First-principles data

## K3Cu3As2 (R-3m), +1.5% isotropic strain within the (0001) plane
HSEsol results
computed band gap: 2.1 eV

## HfSiO4 (Cmmm), -1% isotropic strain within the (001) plane
DFT-PBE results
lowest q = 0 optical phonon frequency ν_opt (minus sign if imaginary): 140.3 cm⁻¹

## TiCu (P63/mmc)
DFT-PBEsol results
lowest q = 0 optical phonon frequency ν_opt (minus sign if imaginary): 122.9 cm⁻¹

## ScGeSbTe4 (R3m)
optB88-vdW results
remark: doubtful
average DOS within approximately ±0.2 eV of the Fermi level: 0.078 states/eV per atom

## Al3As2Sb (Imm2), +1.6% uniaxial strain parallel to [100]
DFT-PBEsol results
remark: without LO-TO splitting
ω_max(Γ): 348 cm⁻¹

## TaNiAl2 (I4/mmm)
PET-OMAD-S (machine-learned potential) results
remark: doubtful: it relaxed to a cell whose proportions differ from the given one's by over 8%
average volume per atom: 15 Å³ per atom

## δ3-MoN
PET-MAD-S 1.6 (machine-learned potential) results
average volume per atom: 10 Å³ per atom
experiment: volume 10.01 Å³/atom (diffraction)

## Sc2Ni3Ge5 (Ibam)
DFT-PBE results
length of lattice vector a: 9.618 Å
b: 11.33 Å
unit-cell parameter c: 5.790 Å

## Bi2Sb2S3Te3 (R3m)
DFT (LDA) results
lowest q = 0 optical phonon frequency ν_opt (minus sign if imaginary): 21.33 cm⁻¹

## Ba3Mn2O7 (I4/mmm)
PBE+U results
E_f: -2.5 eV per atom

## AlGa3B4N4P4 (P-6m2), +2% isotropic strain within the (0001) plane
PBE+D3(BJ) results
computed Eg^dir: 0.486 eV

## Ca3ZnO4 (P-6m2)
DFT-PBE results
directional harmonic mean hole mass ⟨1/mh*⟩⁻¹: 2.077 m_0
polycrystalline shear modulus in the Voigt-Reuss-Hill approximation: 29.99 GPa
E_Hill: 80.90 GPa
C11: 110.0 GPa
C12: 88.76 GPa